Simulation summary

| formula | space group | case | measured | functional | remark | result |
|---|---|---|---|---|---|---|
| cubic diamond (carbon) | - | substitutional B (B_C), charge state -1, free-carrier scattering neglected | - | HSE06 (partly with r²SCAN force constants) + T-matrix and Boltzmann transport | the same calculation in r2SCAN missed its lab check on dopants that give free carriers | defect concentration giving Δκ_L/κ_L,0 = −10% at 300 K 7.7e+19 cm⁻³ |
| HCl adsorption on the bare tetragonal-phase SrTiO3(001) slab, TiO2 termination | - | coverage 0.83 × 10¹⁴ cm⁻², molecular state | - | r²SCAN+rVV10 | the real surface's reconstruction is left out; at best metastable, as a reacted form is lower in r2SCAN+rVV10 | E_def,surf 0.00 eV; adsorbate preparation energy 0.00 eV; ΔE_int of the deformed adsorbate and slab -0.20 eV; E_c^nl contribution to E_ads -0.11 eV; adsorption ΔZPE 0.03 eV; largest harmonic wavenumber of the adsorbed species 2947 cm-1 |
| low-density amorphous structure of InGaZnO4 at 5.53 grams per cubic centimetre | - | In atom (neighbours O at 2.03, 2.05, 2.07 and 2.13 Å; nearest metal Zn at 3.11 Å; 2.36 Å from the defect) at an O vacancy (charge +2; the missing O was bonded to 2 In and 1 Ga; nearest metals In at 2.4 Å, In at 2.5 Å, Ga at 2.9 Å, Ga at 3.0 Å and Zn at 3.1 Å) | - | r²SCAN ΔSCF | not checked against measurements; a learned potential made the glass; without the cell's charged background, about 0.2 eV higher per unit of positive charge | In 3d binding energy relative to the average for indium in the defect-free film 0.71 eV |
| the gas-phase dissociative electron attachment e⁻ + MoCl4(PMe3) → MoCl3(PMe3)⁻ + Cl | - | - | - | B2GP-PLYP-D3(BJ)//ωB97X-D3(BJ) | not checked against measurements | thermochemical threshold E_th(0 K) 1.38 eV |
| RhCl(PF3) + N2H4 → Rh(NH2)2Cl(PF3) (gas phase, oxidative addition) | - | - | - | ωB97M-V//ωB97X-D3(BJ) | - | Eckart tunneling enhancement factor at 100 °C for the highest TS of the reaction on the triplet surface 2; Eckart tunneling enhancement factor at 200 °C for the highest TS of the reaction on the triplet surface 1.5; Eckart tunneling enhancement factor at 300 °C for the highest TS of the reaction on the triplet surface 1.3; Eckart tunneling enhancement factor at 400 °C for the highest TS of the reaction on the triplet surface 1.2 |
| bare wurtzite ZnO(10-10) | - | reaction MoO2Cl2 → MoO2Cl* + Cl* (dissociative adsorption), 1.34 nm² cell | - | transition-state theory on RPBE//r²SCAN+rVV10 | r2SCAN+rVV10 missed its lab check on barriers; a lower path may exist | log10 of the surface reaction rate constant in s⁻¹, starting from the adsorbed state, at 100 °C 6.6; log10 of the surface reaction rate constant in s⁻¹, starting from the adsorbed state, at 200 °C 7.7; log10 of the surface reaction rate constant in s⁻¹, starting from the adsorbed state, at 300 °C 8.4; log10 of the surface reaction rate constant in s⁻¹, starting from the adsorbed state, at 400 °C 8.9 |
| amorphous SiO2 surface with 4.1 OH groups per nm² | - | band of the antisymmetric Si-O stretch of O bonded to two Si (one mode per cell) at the reacting site after the step O-H* + SiMe3Cl → O-SiMe3* + HCl, cell covering 1.5 square nanometres | - | DFT (PBEsol) | one small patch, and a learned potential made the glass; the product may have lower forms | d_avg of the bonds involved in the stretching mode 1.624 Å |
| clean Si0.5Ge0.5(100)-p(2×2) with buckled dimers | - | reaction PH3 → PH2* + H*, cell footprint 1.22 nm² | - | r²SCAN+rVV10 | one random arrangement of the alloy | d_TS(P–Si) of the bond formed in the reaction 2.26 Å; d_TS(H–Ge) of the bond formed in the reaction 1.82 Å; P–H separation at the saddle point for the bond that breaks 1.78 Å; minimum possible magnitude of the transition state's imaginary frequency 881 cm-1; zero-point vibrational energy (ZPVE) correction to the transition-state energy vs separated reactants -0.04 eV |
| gaseous SiF3(OAc)⁺ | - | doublet, cation of: (acetato)trifluorosilane | - | ωB97X-D3(BJ) | - | Si–F distance (center to ligand) 1.553 Å; shortest center-to-ligand Si-O distance 1.721 Å; maximum centre-to-ligand Si–O distance 3.081 Å; smallest F–Si–F bond angle 112 degrees; widest angle at silicon between two Si–F bonds 115 degrees; minimum bond angle θ(F–Si–O) 80 degrees |
| aqueous-phase reaction of HF, aided by H3O⁺, with the silicon nitride model compound Si(NHSiH3)2F-NHSiH3 to break the Si–N bond | - | 3 additional explicit water molecules, 1 M preassociated etchant, associative pathway | - | ωB97M-V/SMD//B3LYP-D4 | this method missed its lab check; in ωB97M-V/SMD it lies below a neighboring minimum, so is no barrier from that side | ΔG(isolated reactants → H-transfer TS4) at 25 °C -44.8 kJ mol⁻¹ |
| elementary step CH3C(CH2)N* + * → CH3C(CH)N* + H* on Ni(111) | - | - | - | rev-vdW-DF2 | not checked against measurements | reaction energy for separately adsorbed reactants and products -0.03 eV |
| dissociative attachment process e + BOCl → O + BCl⁻ in the gas phase | - | - | - | CCSD(T)//ωB97X-D3(BJ) | not checked against measurements | thermochemical threshold E_th(0 K) 8.19 eV |
| aqueous cleavage of the Si-Si bond of Si(OH)-Si at a corner of a ten-atom cage cut from silicon and capped with H, as on a (111) face (a cluster model of silicon) by F⁻ | - | 3 additional explicit H₂O, etchant at 1 mol L⁻¹, associative reaction path | - | LC-ωPBE-D3(BJ)/SMD//B3LYP-D4 | this method missed its lab check; no saddle was found, so a constrained structure stands in for it | ΔG‡ of TS2 (Si–Si scission, 25 °C) measured from the separated reactants 86.1 kJ mol⁻¹ |
| wurtzite-phase AlN(0001) film with top and bottom NiSi2(110) electrodes shorted together | - | 8 cation monolayers, fluorite-structured NiSi2 epitaxially strained to the film, atomically sharp interfaces, single domain | - | PBEsol with a finer k-mesh on r²SCAN+rVV10 geometries | the same calculation in r2SCAN+rVV10 missed its lab check; an electrode reconstructed; includes any change in the interface's bonding | n-type SBH difference between polarization states (away from minus toward the electrode) -0.61 eV |
| process e⁻ + SnH(NH2)2 → SnH(NH2)⁻ + NH2 (DEA, gas phase) | - | - | - | ωB97M-V//ωB97X-D3(BJ) | not checked against measurements | thermochemical threshold E_th(0 K) 1.08 eV |
| α-MoSi2 | I4/mmm | Zn on Mo's site | - | DFT (PBEsol) | not checked against measurements | formation energy relative to the unstrained crystal at -1.5% hydrostatic volume strain 65 meV; formation energy relative to the unstrained crystal at +1.5% hydrostatic volume strain -71 meV; change in defect formation energy at -2% biaxial strain in the (001) plane 209 meV; change in defect formation energy at +2% biaxial strain in the (001) plane -327 meV; formation energy change ΔE_form (uniaxial stress ∥ [100], -1% strain) 38 meV; formation energy change ΔE_form (uniaxial stress ∥ [100], +1% strain) -61 meV |
| gas-phase dissociation SiF(OEt) → Si(OEt) + F | - | - | - | B2GP-PLYP-D3(BJ)//ωB97X-D3(BJ) | not checked against measurements | bond cleavage energy at 0 K 6.45 eV |
| gaseous Ge(allyl)Cl3⁻ | - | doublet, anion of: (allyl)trichlorogermane | - | ωB97X-D3(BJ) | - | lowest Hirshfeld spin population (N_α − N_β) on one Cl atom 0.07; maximum Hirshfeld spin population on a single Cl atom 0.19 |
| Al 4-mer on clean Si(100) reconstructed p(2×2) with buckled dimers | - | minimum-energy configuration found, non-reacted with the surface | - | rev-vdW-DF2 | the same calculation in r2SCAN+rVV10 missed its lab check; the flat form isn't level | −E_form per atom of the adsorbed cluster, relative to isolated adatoms (positive = stable) 0.39 eV; ΔE for detaching one adatom to infinite separation on the surface -0.02 eV; formation energy per metal atom (reference: bulk metal) 0.01 eV; E_b/n relative to isolated gas-phase atoms (positive = bound) 3.34 eV; fragmentation energy into adsorbed clusters of 2 and 2 atoms -0.48 eV |
| electron-induced heterolytic cleavage of gas-phase Mo(NH2) into the Mo cation and the NH2 anion | - | - | - | B2GP-PLYP-D3(BJ)//ωB97X-D3(BJ) | not checked against measurements; a structure keeps a stray imaginary mode | thermochemical threshold E_th(0 K) 9.10 eV |
| interfacial C in the Cu(111)/N-TiN(111) coincidence interface (N-terminated TiN) | - | A = 0.66 nm² per solute, coincidence lattice of 4:3 surface meshes, azimuthal rotation 30°, TiN strained by -2.4% and -2.4% | - | DFT (PBEsol) | not checked against measurements; an idealized interface, with no sites tried inside the TiN | lowest segregation energy, referenced to an interstitial site in bulk Cu (negative values favour segregation) -0.15 eV |
| the gas-phase dissociative electron attachment e⁻ + MoEtCl → MoEt + Cl⁻ | - | - | - | CCSD(T)//ωB97X-D3(BJ) | not checked against measurements | thermochemical threshold E_th(0 K) 0.90 eV |
| Li2MgTl | Fm-3m | - | a = 6.796 Å (diffraction) | RPBE | - | length of lattice vector a 6.892 Å |
| gaseous SiClI | - | name: chloroiodosilylene | - | r²SCAN-D4//ωB97X-D3(BJ) | - | adiabatic IP 8.84 eV |